With r2SCAN meta-GGA, we obtain for KAuZn₃ (space group I4mm, tetragonal) a mass per unit volume of 6.72 g cm⁻³, an energy relative to the most stable decomposition products of 105 meV atom⁻¹, a cohesive energy (E_coh) of 1.85 eV per atom and a density of states at the Fermi energy of 0.33 per eV per atom.

Calculations on KSrP (space group P4/nmm) with r²SCAN+rVV10 yield a calculated band gap Eg of 1.5 eV.

With r2SCAN meta-GGA, we obtain for SrMg₄Ga (space group Cmcm, orthorhombic) a ρel-ph (T = 300 K, lowest-resistivity direction) of 12.30 μΩ-cm, a resistivity anisotropy ρ_max/ρ_min of 7.21, a r2SCAN electron-phonon resistivity at 77 K in the Ziman approximation of 3.15 μΩ-cm, a temperature coefficient of resistivity (TCR) due to electron-phonon scattering at room temperature, calculated with r2SCAN of 0.36 % per K, a r2SCAN Drude scattering time τ at room temperature of 20.0 fs and a Drude plasma frequency calculated with r2SCAN of 3.63 eV.

With r2SCAN meta-GGA, we obtain for Zr₂Pd₂GaBi (space group P4̄m2, tetragonal) a magnetic moment per atom of 0.0 μ_B/atom.

Calculations on CaMgCdN₂ (space group P3m1, trigonal) with r2SCAN meta-GGA yield a volume of 14 Å3/atom.

Calculations on BaPaO₂N (space group P4/mbm, tetragonal) with r2SCAN meta-GGA yield a magnetic moment per atom of 0.0 μ_B/atom.

With r²SCAN+D4, we obtain for GaTeI (space group Pnnm, orthorhombic) (remark: or more) a maximum eigenvalue of the hole effective-mass tensor of 50 m0.

Calculations on SrAuGeH (space group P3m1) with r2SCAN meta-GGA yield a mass per unit volume of 7.84 g cm⁻³, an energy relative to the most stable decomposition products of -10 meV atom⁻¹, a cohesive energy (E_coh) of 3.44 eV per atom and a density of states at the Fermi energy of 0.31 per eV per atom.

With DD-RSH-CAM with spin-orbit coupling, we obtain for vacancy-ordered double perovskite cesium tellurium iodide a calculated excess of the smallest direct bandgap over the fundamental bandgap at the DD-RSH-CAM level of 0.28 eV.

Calculations on zeta′-Au₅Sn with r2SCAN meta-GGA yield a volume of 18 Å3/atom. In experiments on it, the volume is 17.88 Å³/atom (diffraction).

With r2SCAN meta-GGA, we obtain for Li₂MgTiO₃ (space group R3m, rhombohedral) a volume of 9 Å3/atom.

With Boltzmann equation in PET-MAD, on a structure that the potential relaxed and DFT didn't, we obtain for PtSnSe (space group Pca2₁, orthorhombic) (temperature: 300) an average phonon thermal conductivity at room temperature from Boltzmann transport with an ML potential of 11.75 W/(m·K), a maximum directional lattice thermal conductivity κ_lat at room temperature (BTE with MLIP force constants) of 12.35 W/(m·K), a smallest principal value of the MLIP-based BTE lattice thermal conductivity tensor at room temperature of 10.57 W/(m·K), a ratio of maximum to minimum directional lattice thermal conductivity at room temperature from the Boltzmann transport equation with a machine learning interatomic potential of 1.17, a mean phonon thermal conductivity κph at room temperature for isotopically pure material (Boltzmann transport, machine-learned force field) of 11.99 W/(m·K) and a mean ratio of phonon linewidth to phonon frequency at room temperature from the Boltzmann equation with MLIP force constants of 0.4 %.